Computed values

PbSi2N4 (Cc, monoclinic) by DFT (r2SCAN) => theoretical bandgap 1.04 eV
lead bromide (P63mc, hexagonal) by HSE06@PBE => theoretical bandgap 3.33 eV [observed: PbBr2 (Pnma): band gap = 4.1 eV (8 K, two-photon excitation spectroscopy)]
β-lutetium pyrosilicate by HSE06@PBE => theoretical bandgap 6.62 eV [observed: optical gap = 7.15 eV (10 K, exciton peak in synchrotron VUV luminescence excitation)]
zinc blende aluminum arsenide by B3LYP => theoretical bandgap 2.83 eV [observed: band gap = 2.15 eV (zincblende, 300 K, indirect, excitonic gap, photoluminescence)]
orthorhombic germanium selenide, free-standing 2D crystal, 2 layers by DFT-LDA => theoretical bandgap 0.67 eV [observed: GeSe (Pnma): band gap = 1.26 eV (nanostructure, 4 layers, diffuse reflectance)]
CdPbO2 (010) surface (P21/m, monoclinic), 6.0 Å film by DFT (PBEsol) => theoretical bandgap 1.94 eV
ordered Mg0.5Zn0.5I2 (P2/m, monoclinic), free-standing 2D crystal, 2 layers by LDA (VWN) => theoretical bandgap 1.84 eV
zinc silicon nitride (11-20) surface (R-3m, rhombohedral), 7.1 Å film by revPBE+D3(BJ) (remark: doubtful: the cell's symmetry or starting geometry may have kept it from a lower structure) => theoretical bandgap 0.29 eV
niobium disulfide (P-3m1, trigonal), free-standing 2D crystal, 1 layer by vdW-DF => theoretical bandgap 0.00 eV [observed: bulk NbS2 (2H, P63/mmc): band gap = 0 eV (a metal, no gap)]
Hf2Zr2S4TeSe3, free-standing 2D crystal by HSEsol => theoretical bandgap 0.62 eV
La3YAl4O12 (Im-3m, cubic) by HSE06@PBE => theoretical bandgap 5.06 eV
HfZrS4 (C2/m) by PBE+D3(BJ) => theoretical bandgap 0.73 eV
ordered Sn0.5Ge0.5Se (Pmc21, orthorhombic), free-standing 2D crystal, 2 layers by HSE06@PBE => theoretical bandgap 1.30 eV
aluminum monoxycarbide (010) surface (Ima2, orthorhombic), 7.8 Å film by DFT (PBE) => theoretical bandgap 0.57 eV
BeCdHgSe3 (11-20) surface (P3m1, trigonal), 8.1 Å film by DFT-LDA => theoretical bandgap 1.25 eV
Fe2As (P4/nmm), (100) surface, 8.9 Å film by DFT (PBEsol) => theoretical bandgap 0.00 eV [observed: bulk Fe2As (P4/nmm): band gap = 0 eV (metallic, no gap)]
LiAgNb2O6 (R3, rhombohedral) by DFT (PBE) => theoretical bandgap 2.51 eV
gamma-SnF2 (P41212), (001) surface, 12.4 Å film by hybrid DFT (HSE06) => theoretical bandgap 4.45 eV
SrCaC2H4O6Cl2 (Cm, monoclinic) by DFT (PBEsol) => theoretical bandgap 3.54 eV
Ga3AsSb2 (100) surface (Imm2, orthorhombic), 8.4 Å film by hybrid DFT (HSE06) => theoretical bandgap 1.37 eV
Cs2NaLiH4O4 (Cm, monoclinic) by HSE06@PBE => theoretical bandgap 4.47 eV
rock-salt CsCl (Fm-3m), (001) surface, 3.5 Å film by PW91 => theoretical bandgap 4.44 eV [observed: bulk CsCl (Pm-3m): band gap = 8.3 eV]
1T-tin disulfide by rVV10 => theoretical bandgap 0.99 eV [observed: band gap = 2.2 eV (2H, indirect)]
nickel germanide, slab model of the (001) surface, about 12 Å thick, with Al for the outermost Ge by DFT (r2SCAN) => theoretical bandgap 0.00 eV